Simulation summary

According to optB88-vdW, monoclinic Mo4S3Te5 [Cm] (-3.6% axial strain along [010] at fixed cross-section) has a reciprocal of the direction-averaged inverse hole effective mass of 1.287 mₑ.
At the PBE+D3(BJ) level, hexagonal NaZn2 [P6/mmm] (remark: without LO-TO splitting) shows a highest optical phonon frequency at Γ of 205 1/cm.
According to PBE, tetragonal MgZnO2 [P4/mmm] (uniaxial strain ε = -1.6% along [110]) has a min. optical phonon freq. at Γ (imag. as negative) of 171.7 1/cm and an ε∞ (isotropic average) of 4.288.
According to HSE06, hexagonal YScO3 [P63/mmc] (+1.6% axial strain along [1-100] at fixed cross-section) has a calculated lowest direct bandgap of 4.869 eV.
According to r2SCAN, tetragonal SrLaInO4 [I4mm] has a volume of 15.3 Å3/atom.
At the PBEsol level, monoclinic PtNi3Ge4 [Pm] (ε_biax = +0.75% in the (100) plane) shows a volume of 14.0 Å3/atom.
According to PET-MAD-S 1.6 (machine-learned potential), zinc-blende SiGe has a Hill shear modulus of 47.42 GPa, a Young's modulus E in the Hill approximation of 118.3 GPa and a ΔE (vs. P3m1 phase) of -6.31 meV per atom.
Experimentally, unstrained WO2Cl2 (Cc) has a band gap of 2.8 eV (UV-vis diffuse reflectance). According to PBEsol, WO2Cl2 [Pmc21] (-2% uniaxial strain along [100]) has a calculated lowest direct bandgap of 1.913 eV.
According to PBE, cubic LaPbAlNbO6 [F-43m] ((111) in-plane biaxial strain of +2%, no out-of-plane cell relaxation) has a D(E) averaged from about 0.2 eV below to about 0.2 eV above EF of 0.543 states/eV per atom, a total energy per atom referenced to zero strain of 10.43 meV per atom and a direction-averaged in-plane stress σip (positive for tension) of 6.394 GPa.
At the PBE level, calcite-type AlBO3 [R-3c] shows a reciprocal of the direction-averaged inverse hole effective mass of 1.293 mₑ.
At the PBEsol level, monoclinic IrCoSi2 [P21] (uniaxial strain ε = -1.2% along [001]) shows a total energy per atom referenced to zero strain of 1.070 meV per atom and a uniaxial stress σ (positive in tension) of -2.348 GPa.
At the PBEsol level, tetragonal TaRuCo2 [P4/mmm] shows a D(E) averaged from about 0.2 eV below to about 0.2 eV above EF of 1.073 states/eV per atom and an average Fermi velocity of 3.126 10⁵ m/s.
According to HSE06, trigonal Tl2Al2SSe3 [P3m1] (uniaxial strain ε = -1.6% along [1-100]) has a calculated lowest direct bandgap of 1.316 eV.
At the PET-OMat-S (machine-learned potential) level, trigonal Ge3Pb2C3 [P3m1] (remark: without LO-TO splitting) shows a highest optical phonon frequency at Γ of 813 1/cm.
At the rVV10 level, rhombohedral CrCl3 [R-3] shows a min. optical phonon freq. at Γ (imag. as negative) of 112.5 1/cm.
According to revTPSS, Ta2CuAl [Pmmm] (remark: doubtful: it includes the strain energy of another functional's geometry) has an enthalpy of formation of -0.04 eV/atom.